Computed values

With GGA-PBEsol, we obtain for ScPb2TaO6 (Pmm2, orthorhombic) (+1% biaxial strain in the (001) plane) (remark: without LO-TO splitting) a top zone-centre optical mode of 724 cm⁻¹. Measurements on unstrained ScPb2TaO6 (Fm-3m) find a highest zone-centre phonon of 823 cm⁻¹ (single crystal, Raman scattering).
With RPBE, we obtain for KTlI2 (P-3m1, trigonal) (remark: without LO-TO splitting) a top zone-centre optical mode of 98 cm⁻¹.
With LDA, we obtain for WMo (Cmmm, orthorhombic) (+1.6% biaxial strain in the (100) plane) (remark: without LO-TO splitting) a top zone-centre optical mode of 237 cm⁻¹.
Calculations on TaNbMo2 (Cmm2) with GGA-PBEsol (remark: without LO-TO splitting) yield a top zone-centre optical mode of 246 cm⁻¹.
With r2SCAN+SOC, we obtain for Sc3InN4 (Cmmm) (remark: without LO-TO splitting) a top zone-centre optical mode of 632 cm⁻¹.
With GGA-PBEsol, we obtain for zinc-blende CdS (F-43m) (-2% uniaxial strain along [001]) (remark: without LO-TO splitting) a top zone-centre optical mode of 238 cm⁻¹. Experiment gives CdS (F-43m) a highest zone-centre phonon of 246 cm⁻¹ (film, 4.1 nm, 100 K, in situ resonant Raman).
Calculations on SnSi7C8 (Pm) with GGA-PBEsol (remark: without LO-TO splitting) yield a top zone-centre optical mode of 909 cm⁻¹.
Calculations on Sn5Si3 (P-43m) with MACE-MPA-0 (machine-learned potential) (remark: without LO-TO splitting) yield a top zone-centre optical mode of 292 cm⁻¹.
With CHGNet 0.3.0 (machine-learned potential), we obtain for Li2TaSbO6 (R-3, rhombohedral) (remark: without LO-TO splitting) a top zone-centre optical mode of 840 cm⁻¹.
With PET-OMat-S (machine-learned potential), we obtain for Ga5AlSb6 (Pm, monoclinic) (remark: without LO-TO splitting) a top zone-centre optical mode of 310 cm⁻¹.
Calculations on MgCdZn2O4 (P3m1, trigonal) with GGA-PBEsol (remark: without LO-TO splitting) yield a top zone-centre optical mode of 595 cm⁻¹.
With MACE-MPA-0 (machine-learned potential), we obtain for CdSiCS (P3m1, trigonal) (remark: without LO-TO splitting) a top zone-centre optical mode of 474 cm⁻¹.
Calculations on t-Te (+1% uniaxial strain along [1-100]) with SevenNet-l3i5+D3(BJ) (machine-learned potential) (remark: without LO-TO splitting) yield a top zone-centre optical mode of 104 cm⁻¹. When unstrained Te (P3221) is measured, the highest zone-centre phonon is 142 cm⁻¹ (Raman).
Calculations on Ga2AlP3 (P3m1) (-1.2% biaxial strain in the (0001) plane) with GFN1-xTB (tight binding) (remark: without LO-TO splitting) yield a top zone-centre optical mode of 401 cm⁻¹.
With r2SCAN+rVV10, we obtain for Pb2SnTiO6 (P4mm, tetragonal) (remark: without LO-TO splitting) a top zone-centre optical mode of 772 cm⁻¹.
Calculations on NiBr2 (R-3m) with rev-vdW-DF2 (remark: without LO-TO splitting) yield a top zone-centre optical mode of 202 cm⁻¹.
Calculations on VSnS4 (Cmmm, orthorhombic) with SevenNet-0 (machine-learned potential) (remark: without LO-TO splitting) yield a top zone-centre optical mode of 328 cm⁻¹.
With GGA-PBE, we obtain for Ti2MnFe (P4/mmm, tetragonal) (remark: without LO-TO splitting) a top zone-centre optical mode of 341 cm⁻¹.
With PET-OMAD-S (machine-learned potential), we obtain for H2ZrMoO6 (R-3, rhombohedral) (remark: without LO-TO splitting) a top zone-centre optical mode of 1287 cm⁻¹.
With PET-OMat-S (machine-learned potential), we obtain for MnFe3 (Pm-3m) (remark: without LO-TO splitting) a top zone-centre optical mode of 246 cm⁻¹.
With GGA-PBEsol, we obtain for ScHfCu2 (P4/mmm, tetragonal) (-0.5% uniaxial strain along [100]) (remark: without LO-TO splitting) a top zone-centre optical mode of 220 cm⁻¹.
Calculations on Nb2CoFeS2 (Pm, monoclinic) with PET-OMat-S (machine-learned potential) (remark: without LO-TO splitting) yield a top zone-centre optical mode of 408 cm⁻¹.
Calculations on Ta3NbC4 (Cmmm, orthorhombic) with PET-OMat-S (machine-learned potential) (remark: without LO-TO splitting) yield a top zone-centre optical mode of 657 cm⁻¹.
Calculations on PtFe (Pm-3m) (on the lattice of CoFe) with MACE-MPA-0 (machine-learned potential) (remark: without LO-TO splitting) yield a top zone-centre optical mode of 293 cm⁻¹.
Calculations on wurtzite CdSe (-2% uniaxial strain along [0001]) with GGA-PBEsol (remark: without LO-TO splitting) yield a top zone-centre optical mode of 190 cm⁻¹.
With GGA-PBEsol, we obtain for CsPbCl2Br (P4/mmm, tetragonal) (-1% uniaxial strain along [100]) (remark: without LO-TO splitting) a top zone-centre optical mode of 142 cm⁻¹.
Calculations on SiC (R-3m) with PET-OMat-S (machine-learned potential) (remark: without LO-TO splitting) yield a top zone-centre optical mode of 952 cm⁻¹. As measured, SiC (3C (zinc blende), F-43m) has a highest zone-centre phonon of 797.5 cm⁻¹ (292 K, FTIR reflectance).
With SevenNet-0 (machine-learned potential), we obtain for Ca3SbPO8 (R3m, rhombohedral) (remark: without LO-TO splitting) a top zone-centre optical mode of 960 cm⁻¹.
Calculations on CdAl7 (P4/mmm, tetragonal) with r²SCAN (remark: without LO-TO splitting) yield a top zone-centre optical mode of 318 cm⁻¹.
Calculations on a 2D slab of Sb2Te3 (+3% biaxial strain in its plane) with GGA-PBE (remark: without LO-TO splitting) yield a top zone-centre optical mode of 158 cm⁻¹.
With GGA-PBE, we obtain for SnCSi2O8 (Immm) (remark: without LO-TO splitting) a top zone-centre optical mode of 922 cm⁻¹.
Calculations on ZrGe2SiO8 (Cmmm) with GGA-PBEsol (remark: without LO-TO splitting) yield a top zone-centre optical mode of 841 cm⁻¹.